| Crystal | Symmetry | System | Theory | Remark | Result | measured |
|---|---|---|---|---|---|---|
| monoclinic aluminum niobate | - | uniaxially strained by +3% along [010] | SevenNet-l3i5 (machine-learned potential) | - | energy relative to the unstrained structure 7.602 meV atom⁻¹; σ (uniaxial, tension positive) 6.600 GPa | - |
| NaAlS₂ | P-3m1, #164 | - | DFT (r2SCAN) | - | average κ_L at room temperature 7.274 W m⁻¹ K⁻¹; lattice thermal conductivity perpendicular to the c axis at room temperature 9.058 W m⁻¹ K⁻¹; lattice thermal conductivity in the c direction at room temperature 3.706 W m⁻¹ K⁻¹; orientation-averaged phonon thermal conductivity at room temperature for isotopically pure material 7.306 W m⁻¹ K⁻¹ | - |
| tetragonal yttrium dicarbide | - | biaxial ε_∥ = -1%, (001) plane | PET-OMat-S (machine-learned potential) | - | average volume per atom 13.7 A^3/atom | unstrained YC2 (I4/mmm): volume = 13.95 Å³/atom (diffraction) |
| MnFe₂Si | Fm-3m, #225 | uniaxially strained by +1.5% along [001] | PET-OMat-S (machine-learned potential) | - | average volume per atom 10.9 A^3/atom | unstrained MnFe2Si (Fm-3m): volume = 10.92 Å³/atom (diffraction) |
| Ca₂AlF₈ | C2/m, #12 | +1.5% shear deformation between [100] and [010] | DFT (r2SCAN) | - | theoretical electronic band gap 0.00 eV | - |
| SrGaP | P4/nmm, #129 | - | DFT (r2SCAN) | - | frequency of the lowest Γ-point optical mode (negative values denote imaginary frequencies) -63.37 1/cm | - |
| Sc₃Cu₂Zn | P4/mmm, #123 | - | DFT (LDA) | - | average volume per atom 16.1 A^3/atom | - |
| Si | Ia-3 | +3% uniaxial strain along [001] | SG4 | doubtful: differences from other cells or methods may come from unequal k-meshes, smearings or other settings | frequency of the lowest Γ-point optical mode (negative values denote imaginary frequencies) 140.9 1/cm | - |
| FeCo3Pt2 | P2/m | - | TASK | - | magnetic moment per atom 1.63 Bohr magnetons per atom | - |
| TiVSi | P4/nmm | -1% uniaxial strain along [100] | r2SCAN+rVV10 | - | density of states within about 0.2 eV of the Fermi energy 0.507 states/eV per atom | - |
| Pb₂CdSSe₂ | P-3m1, #164 | - | TM | - | CBM effective mass 0.16 m_0 | - |
| indium oxide (In₂O₃) | Pbcn, #60 | (010) in-plane biaxial strain of +3%, no out-of-plane cell relaxation | hybrid DFT (HSE06) | - | frequency of the lowest Γ-point optical mode (negative values denote imaginary frequencies) 93.66 1/cm | - |